DFT results

Hf4CoSi (I422), on the lattice of Ta4CoSi | WC | density of states within about 0.2 eV of the Fermi level: 0.837 states/eV per atom
Pt3TeSSe4 (P3m1) | DFT (LDA) | calculated band gap: 0.00 eV
L12 PtCu3 | DFT (r2SCAN) | energy of formation: -0.16 eV per atom [experimental value: formation enthalpy -43.19 kJ/mol (powder, direct synthesis calorimetry)]
SnPbGeSi (I2_12_12_1) | PET-OMAD-S (machine-learned potential) | energy of formation: 0.18 eV per atom
ordered Ti0.5Zr0.5B2 (P6/mmm) | LAK | density of states within about 0.2 eV of the Fermi level: 0.130 states/eV per atom
Zr2TiAuN (P4/mmm) | MACE-MPA-0 (machine-learned potential) | elastic constant C44: 69.64 GPa | Poisson's ratio (Hill average): 0.306 | longitudinal speed of sound in a polycrystal: 4.993 km/s | transverse speed of sound in a polycrystal: 2.638 km/s | elastic Debye temperature: 344.4 K
CClN (Pmmn), at 3 GPa | r²SCAN+D3(BJ) | volume: 16.2 Å³ per atom [experimental value: CClN (Pmmn) at ambient pressure: volume 21.63 Å³/atom (diffraction)]
CaPdPtGa2 (I-4m2) | PET-OMat-S (machine-learned potential) | shear modulus (Hill average): 23.15 GPa | Young's modulus (Hill average): 63.39 GPa | elastic constant C11: 95.65 GPa | elastic constant C12: 59.96 GPa | elastic constant C13: 80.22 GPa | elastic constant C33: 119.5 GPa
full-Heusler MnCo2Si, +1% biaxial strain in the (001) plane | PBEsol+DMFT | largest lasting moment of a d shell in the paramagnet: 3.307 μB | largest instantaneous moment of a d shell: 3.506 μB
La3SeS2 (P-3m1), on the lattice of Y3SeS2 | hybrid DFT (HSE06) | density of states within about 0.2 eV of the Fermi level: 0.390 states/eV per atom
SrLa2S2H4 (I4/mmm) | SevenNet-0 (machine-learned potential) | volume: 17.6 Å³ per atom
ordered BeS0.5Se0.5 (I-42d), at 10 GPa | DFT (r2SCAN) | change in volume: -9.047 %
Ca2RhAgGa (Imm2) | HISS | volume: 22.5 Å³ per atom
AlInGa2As3Sb (Amm2), +4.5% biaxial strain in the (001) plane | DFT (r2SCAN) | calculated smallest direct gap: 0.187 eV
anatase TiO2 (I41/amd), +0.8% uniaxial strain along [001] | PET-OMAD-S (machine-learned potential) | lowest optical phonon at the zone centre (negative if imaginary): 128.5 cm⁻¹ | mean lattice thermal conductivity at 300 K: 8.871 W/(m K) | lattice thermal conductivity across the c axis at 300 K: 10.61 W/(m K) | lattice thermal conductivity along the c axis at 300 K: 5.391 W/(m K) | mean lattice thermal conductivity at 300 K with a single isotope of each element: 8.896 W/(m K) [experimental value: TiO2 (I41/amd): thermal conductivity 13.9 W/(m K) (film, 345 nm, in the basal plane, 295 K, beam-offset time-domain thermoreflectance), thermal conductivity 4.3 W/(m K) (film, 345 nm, along c, 295 K, time-domain thermoreflectance); TiO2 (anatase, I41/amd): thermal conductivity 5.7 W/(m K) (300 nm polycrystalline sputtered film, through-thickness, electrical conductivity below 3 S/m, pulsed light heating thermoreflectance)]
CoNi2Ga (P4/mmm), -3% uniaxial strain along [001], other dimensions held | MACE-MPA-0 (machine-learned potential) | energy relative to the unstrained cell: 8.304 meV/atom | uniaxial stress, positive in tension: -7.693 GPa
K3Na2AgTe3 (Amm2) | BEEF-vdW | energy of formation: -0.87 eV per atom
Pd2Ge (P4/nmm) | DFT (r2SCAN) | resistivity at 300 K: 29.0 μΩ cm
CsKTe (F-43m) | DFT (PBEsol) (remark: doubtful) | hole mass (harmonic mean over directions): 1.943 m_e
KBrF2 (P63/mmc) | CAM-B3LYP+SOC | calculated band gap: 7.32 eV
Ce2TiAlO6 (R-3) | DFT (LDA) | largest spin moment on one atom: 1.039 μB
WPd4 (I4/m) | WC | density of states within about 0.4 eV of the Fermi level: 0.701 states/eV per atom
AgPtNiZn (I-4m2) | DFT (LDA) | density of states within about 0.2 eV of the Fermi level: 0.599 states/eV per atom | mean Fermi velocity: 5.003 10⁵ m/s
Sb2S2Se (R-3m), -0.75% biaxial strain in the (0001) plane | HSE06+D3 | calculated band gap: 1.04 eV [experimental value: Sb2S2Se (alloy, Pnma): band gap 1.42 eV (film, optical transmission)]